First-principles data

We ran WC on a (11-20) thin film of AlBAs2 (parent-cubic {110} orientation, with a thickness of about 9 Å) and found that its ionization energy is 4.93 eV.
When a (100)-oriented D023 zirconium trialuminide surface (I4/mmm) (film 6.0 angstroms in thickness) is calculated with DFT (PBE), the vacuum work function is 4.30 eV. Experimentally, ZrAl3 (phase not stated) has a work function of 3.31 eV (1400 K, approximate).
We ran GFN1-xTB (tight binding) on SnSi2Ge3 (Cmc21) and found that its longitudinal wave velocity of the polycrystalline aggregate is 5.166 km s⁻¹, its aggregate shear-wave velocity V_S is 2.697 km s⁻¹ and its Θ_D (elastic) is 309.7 K.
When a neutral S vacancy in Cu3NbSe3S (R3m) (32-atom cell, from the pure elements) is calculated with DFT (r2SCAN), the formation energy E_f is 4.25 eV.
When a sheet of PbI2 (P63mc) (1 layer) is calculated with HSE06@PBE, the theoretical E_g^dir is 3.589 eV. Experimentally, bulk PbI2 (4-layer polytype, P63mc) has a band gap of 2.56 eV (4.2 K).
We ran DFT (PBEsol) on a magnesium atom occupying a bismuth lattice site in BiYNa (I4/mmm) (doped with 10% magnesium) and found that its mean density of states in a window of roughly ±0.4 eV centred on E_F is 0.544 states/eV per atom.
We ran DFT (PBE) on GaAlF6 (R-3) and found that its average volume per atom is 12.0 Å³/atom.
We ran DFT (PBEsol) on a (010)-oriented BaSeS surface (Cc) (film 9.6 angstroms in thickness) and found that its surface energy per unit area is 0.56 J m⁻².
We ran DFT (PBE) on a neutral Sn-on-Au antisite (next to 9 Au and 3 Sn) in Au5Sn (R32) (24-atom cell) (remark: doubtful) and found that its mean density of states in a window of roughly ±0.4 eV centred on E_F is 0.288 states/eV per atom.
We ran DFT (PBE) on the (10-10) surface of wurtzite GaAs (P63mc) (7.0 Å film) and found that its EA is 3.90 eV. In the lab, GaAs (F-43m) shows an electron affinity of 4.07 eV (p-type).
We ran DFT (PBE) on Al4CuPt (I422) (remark: doubtful: it includes the strain energy of another functional's geometry) and found that its enthalpy of formation is -0.43 eV atom⁻¹.
We ran r2SCAN+SOC on a free-standing 2D crystal of TiZrTeSe3 and found that its mean density of states in a window of roughly ±0.4 eV centred on E_F is 0.208 states/eV per atom.
When Al6MoTi (C2/m) is calculated with DFT (PBE), the mean density of states in a window of roughly ±0.2 eV centred on E_F is 0.254 states/eV per atom, the Hill shear modulus is 96.73 GPa, the VRH Young's modulus is 229.8 GPa, the Poisson's ratio ν_H in the Hill approximation is 0.188, the longitudinal wave velocity of the polycrystalline aggregate is 7.823 km s⁻¹ and the aggregate shear-wave velocity V_S is 4.851 km s⁻¹.
We ran PET-OMAD-S (machine-learned potential) on a neutral gallium-on-gold antisite in AlGaAu (I-4m2) (+4.5% biaxial (001) strain, 24-atom supercell, elemental reference states) and found that its formation energy E_f is 1.07 eV.
We ran optB86b-vdW on W2Te3Se (P3m1) and found that its mixing enthalpy with respect to P63/mmc WTe2 and P63/mmc WSe2 is 21.08 meV atom⁻¹.
When Cd substituting for Ga in InCuGa2O4 (P-6m2) (1 in 8) is calculated with DFT (r2SCAN) (remark: doubtful: it includes the strain energy of another functional's geometry), the ΔE_sub is 3.55 eV.
We ran rev-vdW-DF2 on rhombohedral germanium selenide and found that its enthalpy of formation is -0.27 eV atom⁻¹. Experiment gives GeSe (Pnma) a formation enthalpy of -50.3 kJ/mol, or -0.261 eV/atom (298.15 K, fluorine combustion calorimetry).
When ZrWN2O2 (Pc) is calculated with PET-MAD-S 1.6 (machine-learned potential), the Hill shear modulus is 93.95 GPa and the VRH Young's modulus is 241.0 GPa.
We ran DFT (PBE) on a (001) thin film of tantalum (Ta) (thickness ~13 Å, In replacing the outermost Ta atoms) and found that its vacuum work function is 3.68 eV.
We ran rev-vdW-DF2 on a neutral platinum-on-selenium antisite in CdI2-type platinum diselenide (27-site supercell) and found that its mean density of states in a window of roughly ±0.4 eV centred on E_F is 0.236 states/eV per atom.
We ran PBE0@PBE on a (100)-oriented AlNO4 surface (I-4) (film 6.9 angstroms in thickness) and found that its theoretical E_g^dir is 5.145 eV.
We ran DFT (PBE) on a neutral missing indium atom (next to 3 As and 1 P) in In3PAs2 (Imm2) (30-atom supercell, referenced to the pure elements) and found that its formation energy E_f is 3.57 eV.
When a (11-20)-oriented NiCoSi4 surface (R-3m) (film 3.8 angstroms in thickness) is calculated with DFT (PBE), the vacuum work function is 4.64 eV.
When an antimony atom occupying a tin lattice site (4-fold site) in GeSn5N8 (F-43m) (doped with 20% antimony) is calculated with LDA (VWN), the theoretical energy of the lowest unoccupied state relative to the highest occupied state is 0.000 eV.
When a (110) film of VB (about 8 Å thick) is calculated with WC, the theoretical band-gap energy is 0.00 eV.
When a neutral missing nitrogen atom in In2NP (P3m1) (36-atom supercell, referenced to the pure elements) is calculated with SevenNet-0 (machine-learned potential), the formation energy E_f is -0.22 eV.
When the (100) surface of TaNbN2 (Imm2) (7.3 Å film) is calculated with DFT (PBEsol), the vacuum work function is 4.30 eV.
When strontium hafnate (SrHfO3) (Imma) is calculated with DFT (PBE), the a-axis length is 5.824 Å, the lattice constant b is 8.183 Å and the length of lattice vector c is 5.834 Å.
When a neutral native germanium interstitial in SiGe (P1) (in the silicon-rich limit, using a cell of 32 atoms) is calculated with DFT (PBE) (remark: doubtful: it includes the strain energy of another functional's geometry), the formation energy E_f is 3.78 eV.
We ran DFT (PBEsol) on the (111) face of thallium (Tl) (Im-3m) (film 9.2 angstroms in thickness) (remark: doubtful) and found that its mean density of states in a window of roughly ±0.2 eV centred on E_F is 0.259 states/eV per atom.
When a (001)-oriented ReW2 surface (Fmmm) (film 19.8 angstroms in thickness) is calculated with DFT-LDA, the surface energy per unit area is 3.73 J m⁻².
We ran SCAN on a (100) thin film of MoWSi4 (t_film ≈ 8 Å, surface ∥ parent {001}_tet, Ge replacing the outermost Si) and found that its vacuum work function is 4.61 eV.